{"compound": "chalcopyrite silver gallium telluride", "measured": "band gap 1.36 eV", "method": "HSE06", "calculated bandgap [eV]": 1.19}
{"compound": "ZrAlGa₂", "space_group": "P4/mmm, #123", "method": "SevenNet-l3i5 (machine-learned potential)", "Hill shear modulus [GPa]": 14.50, "Young's modulus (Voigt–Reuss–Hill average) [GPa]": 41.44, "elastic constant C11 [GPa]": 115.8, "elastic constant C12 [GPa]": 80.27, "elastic constant C13 [GPa]": 86.73, "elastic constant C33 [GPa]": 135.3}
{"compound": "YSH", "space_group": "P-6m2, #187", "system": "under biaxial strain of +1.6% in the (11-20) plane", "method": "PBEsol", "strain energy [meV per atom]": 4.945, "average in-plane stress (σ_xx + σ_yy)/2 (tensile > 0) [GPa]": 3.421}
{"compound": "K₂TaNbO₆", "space_group": "Cm, #8", "method": "PBEsol", "K_0 [GPa]": 162}
{"compound": "Ca₂Co₃Au", "space_group": "R-3m, #166", "method": "vdW-DF-C09", "average DOS within approximately ±0.2 eV of the Fermi level [states/eV per atom]": 0.849, "spin polarization around the Fermi energy [%]": -52.20, "highest spin moment of any atom [Bohr magnetons]": 1.277}
{"compound": "MgHg₂Cd₃S₃Te₃", "space_group": "P31m, #157", "method": "HSE06", "conduction-band effective mass [m_0]": 0.13}
{"compound": "AgAl3", "space_group": "P4/nmm", "method": "PBEsol", "mean atomic volume [A^3/atom]": 16.2}
{"compound": "GaBiO4", "space_group": "Cmmm", "method": "HSE06", "mean atomic volume [A^3/atom]": 11.6}
{"compound": "In4NP2As", "space_group": "Pm", "method": "PBEsol", "K_0 [GPa]": 72}
{"compound": "CsBeCl3", "space_group": "C2/m", "method": "AM05", "conduction-band effective mass [m_0]": 0.41}
{"compound": "SrMg2Sb2O8", "space_group": "R-3", "method": "MACE-MPA-0 (machine-learned potential)", "mean atomic volume [A^3/atom]": 14.0}
{"compound": "ZrSc₇Sb₄", "space_group": "I-42m, #121", "method": "PBEsol", "remark": "without LO-TO splitting", "highest phonon wavenumber at q = 0 (without LO–TO splitting) [cm⁻¹]": 280}